Calculated properties

[r2SCAN meta-GGA] perovskite ScGdO3, (021)-oriented surface: surface energy per unit area = 1.62 J/m^2
[a thermal average over PBEsol's bands (fitted to HSE06's)] YAlN2 (Pmc21): m*_cond (electrons, HSE06 bands) = 0.331 mₑ
[Boltzmann equation in r²SCAN, with W's mass set to 58.7] WNiO4 (P2/c), temperature: 300, mass of: W, mass: 58.7 (remark: without scattering by spins): κL along b at room temperature (r2SCAN, phonon BTE, modified mass for one element) = 8.62 W/mK, κL along c at room temperature (r2SCAN BTE, mass of one atomic species changed) = 14.24 W/mK
[HSE06 hybrid DFT] beta-MoMgO4 (C2/m): calculated energy gap = 5.39 eV [experimental value: band gap 4.97 eV (single crystal, optical absorption edge)]
[Boltzmann equation in r²SCAN, with Se's mass set to 195] InPt2Se3 (P-3m1), temperature: 300, mass of: Se, mass: 195.0 (remark: without scattering by electrons; metallic, and in good metals electrons carry most of the heat; the lattice part leaves out scattering by electrons, so may be too high): r2SCAN Boltzmann-transport lattice thermal conductivity κ_lat at room temperature, averaged over x, y and z, with the mass of one element artificially changed = 1.58 W/mK, phonon thermal conductivity κph in the highest-κ direction at room temperature, from the Boltzmann equation with r2SCAN and a modified mass for one element = 2.01 W/mK, r2SCAN BTE phonon thermal conductivity κph in the direction of poorest heat conduction at room temperature, with one element assigned a different mass = 0.70 W/mK, κL,max/κL,min at room temperature (r²SCAN, BTE, mass of one element modified) = 2.86, mean phonon thermal conductivity of the isotopically pure crystal at room temperature from the Boltzmann transport equation in r2SCAN, with the mass of one element altered = 1.59 W/mK, κL along a at room temperature (BTE, r2SCAN, one element's mass modified) = 2.01 W/mK
[r2SCAN meta-GGA] SnZnSbP (I2_12_12_1): magnetic moment per atom = 0.00 μB per atom
[G0W0 from r²SCAN] BaGeTeO6 (P312), gap: G0W0: minimum vertical gap from one-shot GW before the excitonic correction = 6.23 eV
[r²SCAN+rVV10] In4AsP3 (Amm2): κ_lat along the a axis at room temperature from the phonon Boltzmann equation in r2SCAN = 36.38 W/mK, κL along b at room temperature (r2SCAN, phonon BTE) = 32.73 W/mK, c-axis κ_lat at room temperature from first-principles Boltzmann transport (r²SCAN) = 32.59 W/mK, phonon mean-free-path at a normalised accumulated thermal conductivity of 0.5 at room temperature (Peierls–Boltzmann equation, r²SCAN) = 570.9 nm, isotopically pure average lattice thermal conductivity at room temperature (r2SCAN, BTE) = 34.01 W/mK, relative weight of four-phonon processes in the scattering of heat-conducting phonons at room temperature (r2SCAN Boltzmann transport) = 30.5 %
[optB86b-vdW] ErSi (Cmcm): E_form = -0.85 eV/atom
[r2SCAN meta-GGA] RhTc (P-6m2): elastic shear modulus = 157 GPa, tensile modulus = 405 GPa
[r2SCAN meta-GGA] Mg2Pd3Sb (P-3m1): theoretical density = 8.18 g cm⁻³, energy above the lowest-energy combination of other phases = 15 meV atom⁻¹, atomization energy per atom = 3.70 eV/atom, D(EF) = 0.34 per eV per atom
[r²SCAN+U] Mo2GdTlO8 (Pbcn): volume per atom = 16.2 Å3/atom
[r2SCAN meta-GGA] IrCaF6 (R-3): B0 = 15 GPa
[r2SCAN meta-GGA] Pd6MnMg2 (Pnma), (010)-oriented surface: surface energy per unit area = 1.45 J/m^2
[perturbation theory (r²SCAN)] Mg4Te3S (Pmm2): ion-clamped dielectric constant passed to AMSET = 4.8
[r2SCAN meta-GGA] Dy2FeCo3 (R-3m) (remark: 4f moments left out): magnetic moment per atom = 0.83 μB per atom
[HSE06 hybrid DFT] Ti2VO5 (C2/c): maximum local magnetic moment = 2.07 μB, saturation magnetisation μ_0M_s = 0.00 T, energy of the lowest non-ferromagnetic order relative to the ferromagnetic state = -15 meV per magnetic atom
[TASK] In3CsO5 (Pnma): calculated TASK lowest direct band gap minus fundamental band gap = 0.14 eV
[r2SCAN meta-GGA] ZnNb4Si (P4/mcc), (211)-oriented surface: surface energy per unit area = 2.41 J/m^2
[r²SCAN+U+rVV10] CoCuAg2O4 (P2/m), spin-paired calculation: volume per atom = 11.2 Å3/atom
[HSE06, on the structure from r²SCAN+rVV10] rock-salt PbPo: HSE06 electronic dielectric constant = 32.70
[r²SCAN+U] CsV3O12Se2 (P6_3): magnetic moment per atom = 0.00 μB per atom
[HSE06 hybrid DFT] α-LiGaO2 (R-3m): E_form = -2.05 eV/atom
[r²SCAN+rVV10] Rb3Ag3Bi2 (R-3m): magnetic moment per atom = 0.00 μB per atom
[r²SCAN+rVV10] RbLaSiC4N8 (I-4): elastic shear modulus = 14 GPa, tensile modulus = 36 GPa
[r²SCAN+rVV10] C40 TaGe2: theoretical density = 11.36 g cm⁻³, energy above the lowest-energy combination of other phases = -2 meV atom⁻¹, atomization energy per atom = 5.73 eV/atom, D(EF) = 0.39 per eV per atom [experimental value: density 11.392 g/cm³ (CrSi2 type, X-ray density)]
[G0W0 from r²SCAN, with r²SCAN's spin-orbit correction] Zn3TeSe2 (Cc), wavelength: 580, thickness: 500, diameter: 5, bias: 0, gap: G0W0, bands: semilocal: calculated band gap energy Eg of the photodiode material = 2.25 eV
[r²SCANh] bixbyite In2O3 (Ia-3) (remark: without LO-TO splitting): top zone-centre optical mode = 633 cm-1 [experimental value: highest zone-centre phonon 636 cm⁻¹ (at 10 K, by Raman spectroscopy, on a single crystal)]
[r²SCAN+rVV10] GaCuI4 (P-42c): E_form = -0.45 eV/atom
[Boltzmann equation in r²SCAN] CuLaTeS (P2_1/c): wave-like tunneling fraction of the lattice thermal conductivity at room temperature from the Boltzmann transport equation with r2SCAN = 8.00 %, ratio of the largest to the smallest principal lattice thermal conductivity at room temperature calculated with r2SCAN = 1.63, lowest directional κL at room temperature (r2SCAN) = 1.38 W/mK, r2SCAN average phonon linewidth-to-frequency ratio at room temperature = 2.3 %, average κL at room temperature (BTE, r2SCAN) = 1.76 W/mK
[r²SCAN+U] VZrO4 (I4_1/a): E_form = -3.12 eV/atom
[HSE06 with spin-orbit coupling where it matters, over all directions] defect chalcopyrite In2HgTe4: CBM effective mass = 0.11 mₑ